Simulation summary

Cu2SiTe3 (C2221) | r2SCAN | formation enthalpy -0.11 eV atom⁻¹
RbCN (Imm2, orthorhombic) | r2SCAN+rVV10 | net spin moment 0.00 Bohr magnetons per atom
Cs2CuB2O5 (Cc, monoclinic) | r2SCAN | formation enthalpy -1.99 eV atom⁻¹
ReSi (Pm-3m, cubic) | PBE | volume per atom 13.3 Å³ per atom; vs expt.: ReSi (P213): volume = 13.61 Å³/atom (diffraction)
FePd3 (P63/mmc, hexagonal) | PBE | computed band-gap energy 0.00 eV; vs expt.: FePd3 (Pm-3m): band gap = 0 eV (a metal, no gap)
PtSi2As2 (Cc, monoclinic) | r2SCAN+rVV10 | ρ 7.27 g cm⁻³ | E_coh per atom 4.72 eV atom⁻¹ | DOS at the Fermi level 0.024 per eV per atom
LiSi2BO6 (C2, monoclinic) | r2SCAN | volume per atom 10.6 Å³ per atom; vs expt.: LiSi2BO6 (P21): volume = 11.12 Å³/atom (diffraction)
Mn2Ge3O8 (R-3m, rhombohedral) | HSE06 | ρ 5.43 g cm⁻³
Li14Si3O13 (C2/c, monoclinic) | HSE06 | computed band-gap energy 6.52 eV
ZnCr2TcO6 (R3) | r2SCAN+U | net spin moment 0.30 Bohr magnetons per atom
Cs2Ta3I6Cl3 (R-3, rhombohedral) | DD-r2SCANH with spin-orbit coupling | computed band-gap energy 2.50 eV
cubic perovskite KMnCl3 | r2SCAN+U+rVV10 | ρ 2.68 g cm⁻³ | E_compound − E_competing phases 28 meV per atom; vs expt.: KMnCl3 (tetragonal perovskite): density = 2.67 g/cm³ (flotation in toluene)